First-principles data

Formula & Space group & Case & Method & Remark & Result & experiment \\
\hline
Al$_2$Bi$_3$O$_9$Ti & P4/mmm, No. 123 & - & PBEsol & - & volumetric mass density 8.658 g/cc; average nearest-neighbour interatomic distance 2.040 Å; unit cell dimension a 3.825 Å; length of lattice vector c 11.44 Å; average Bi-site bond length (12 nearest neighbors) 2.704 Å & - \\
NbNi$_9$Zn$_2$ & P4/mmm, No. 123 & - & PBEsol & - & magnetic moment per atom 0.2 μB/atom & - \\
SrBeO2 & Cmcm & - & r2SCAN & - & directionally averaged hole effective mass (harmonic mean) 1.367 m0 & - \\
Fe$_3$Ni$_2$Pt & P4/mmm, No. 123 & - & PBE & - & magnetic moment per atom 1.6 μB/atom & - \\
ordered Sn$_{0.5}$Ge$_{1.5}$SiN$_4$ & Pm, No. 6 & - & PBEsol & doubtful & directionally averaged hole effective mass (harmonic mean) 1.811 m0 & - \\
IrPt3Si4 & Pm & +2.4% biaxial strain in the (010) plane & PBEsol & - & mean density of states in a window of roughly ±0.2 eV centred on E$_F$ 0.248 states/eV per atom & - \\
ordered Ba$_{0.5}$Ca$_{0.5}$TiO$_3$ & Amm2, No. 38 & - & WC & - & formation enthalpy -3.3 eV/atom & - \\
CrMoN$_6$Ti$_4$ & C2/m, No. 12 & +1.2% [100] uniaxial strain & PBEsol & - & V/N 9 A^3/atom & - \\
FeO$_3$Sc & R-3, No. 148 & - & SevenNet-0 (machine-learned potential) & - & Hill-averaged shear modulus G$_H$ 70.14 GPa; polycrystalline Young's modulus (Hill) 185.0 GPa; polycrystalline Poisson's ratio ν (Hill average) 0.319; polycrystalline longitudinal elastic wave velocity v$_l$ 7.760 km s⁻¹; transverse sound velocity v$_t$ of the polycrystalline aggregate 4.001 km s⁻¹; Debye temperature Θ$_D$ from the average sound velocity 594.7 K & - \\
ordered Zn$_{0.5}$Cd$_{0.5}$Te & P3m1, No. 156 & -2.25% [11-20] uniaxial strain & PBE & - & mean lateral strain ε$_{lat}$ 0.648 % & - \\
ordered Mg$_{0.75}$Zn$_{0.25}$O & Imm2, No. 44 & uniaxially strained by +2% along [100], zero transverse strain & rigid-ion Morse (force field) & - & E(ε) − E(0) 2.418 meV atom⁻¹; tension-positive uniaxial stress 3.414 GPa & - \\
Mo$_4$Ru & I4/mmm, No. 139 & at a pressure of 4.5 GPa & PBE & - & unit cell dimension a 2.695 Å; length of lattice vector c 21.19 Å; volumetric mass density 10.46 g/cc; average nearest-neighbour interatomic distance 2.695 Å; d$_{min}$(Ru–first shell) 2.695 Å; maximum first-shell bond length around ruthenium 2.709 Å & - \\
Al$_{10}$Eu$_2$PrZn$_2$ & Imm2, No. 44 & - & PBE+U & - & V/N 21 A^3/atom & - \\
C$_3$Si & P3m1, No. 156 & +3.6% [0001]/[1-100] shear strain & GW (G0W0 from PBE) & - & calculated lowest direct band-gap energy E$_{dir}$ 4.514 eV & - \\
IrNi4Si10 & Immm & - & PET-OMat-S (machine-learned potential) & - & V/N 14 A^3/atom & - \\
Ni$_3$PtSi$_4$Ti$_4$ & Pm, No. 6 & (001) biaxial strain, ε$_∥$ = +2.4%, ε$_⊥$ = 0 & PBEsol & - & E(ε) − E(0) 19.48 meV atom⁻¹; direction-averaged in-plane stress σ$_{ip}$ (positive for tension) 9.260 GPa & - \\
Co4InGe & P-6m2 & - & BLYP & - & mean density of states in a window of roughly ±0.2 eV centred on E$_F$ 1.752 states/eV per atom; DOS spin polarization near E$_F$ -65.28 %; max. atomic spin moment m$_s$ 1.301 μB & - \\
Zn2STe & P-4m2 & - & Stillinger-Weber (force field) & - & V/N 24 A^3/atom & - \\
PdPt3Te4 & Cm & +2% biaxial strain in the (010) plane & PBE+D3(BJ) & - & mean density of states in a window of roughly ±0.2 eV centred on E$_F$ 0.517 states/eV per atom; E(ε) − E(0) 5.156 meV atom⁻¹; direction-averaged in-plane stress σ$_{ip}$ (positive for tension) 1.749 GPa & - \\
cubic BaO$_3$Zr & - & - & HSEsol & - & calculated lowest direct band-gap energy E$_{dir}$ 4.909 eV & smallest direct gap 5.3 eV (cubic perovskite, Γ-Γ) \\
GdInN$_2$ & R-3m, No. 166 & biaxial ε$_∥$ = +3%, (0001) plane & PBE & - & magnetic moment per atom 1.8 μB/atom & - \\
MoO$_3$ & Cmcm, No. 63 & - & LDA & - & E − E(Pnma) 9.38 meV atom⁻¹ & - \\
Al$_2$NiRu & P4/mmm, No. 123 & - & PET-OMat-S (machine-learned potential) & - & C$_{44}$ 104.9 GPa; polycrystalline Poisson's ratio ν (Hill average) 0.261; polycrystalline longitudinal elastic wave velocity v$_l$ 6.596 km s⁻¹; transverse sound velocity v$_t$ of the polycrystalline aggregate 3.753 km s⁻¹; Debye temperature Θ$_D$ from the average sound velocity 530.1 K & - \\
ordered In$_{0.2}$Ga$_{0.8}$Sb & R3m, No. 160 & - & LDA & doubtful: it includes the strain energy of another functional's geometry & formation enthalpy -0.1 eV/atom & - \\
ordered In$_{0.4}$Al$_{0.6}$As & R3m, No. 160 & biaxial ε$_∥$ = -1.5%, (0001) plane & PBEsol & - & V/N 24 A^3/atom & - \\
alpha-BMo & - & +2% [110] uniaxial strain & rev-vdW-DF2 & - & mean density of states in a window of roughly ±0.2 eV centred on E$_F$ 0.337 states/eV per atom & - \\
orthorhombic tridymite (SiO2) & C2221 & +3% uniaxial strain along [010] & non-SCC DFTB (tight binding) & - & V/N 14 A^3/atom & unstrained SiO2 (C2221): volume 15.08 Å³/atom (diffraction) \\
ordered Mg$_{0.5}$Zn$_{0.5}$O & P3m1, No. 156 & biaxial ε$_∥$ = +3%, (0001) plane & PBE+D3(BJ) & - & E(ε) − E(0) 11.45 meV atom⁻¹; direction-averaged in-plane stress σ$_{ip}$ (positive for tension) 4.651 GPa & - \\
Al$_2$N$_4$ScY & P4/mmm, No. 123 & in the ScInAl$_2$N$_4$ lattice & r2SCAN & - & average nearest-neighbour interatomic distance 2.106 Å; average Y-site bond length (6 nearest neighbors) 2.211 Å & - \\
O$_3$W & P-42$_1$m, No. 113 & - & r2SCAN & doubtful & average electron effective mass 0.38 m0 & O3W (P21/c): electron mass 0.9 m_e (298 K, approximate value) \\
cubic BaTiO3 & Pm-3m & +2.4% biaxial strain in the (001) plane, other dimensions held & PW91 & - & average electron effective mass 0.64 m0 & BaTiO3 (P4mm): electron mass 6.5 m_e (n-type) \\
ordered Li$_3$P$_{0.5}$As$_{0.5}$ & P-6m2, No. 187 & (10-10) biaxial strain, ε$_∥$ = +4.5%, ε$_⊥$ = 0 & PBEsol & - & directionally averaged hole effective mass (harmonic mean) 0.436 m0 & - \\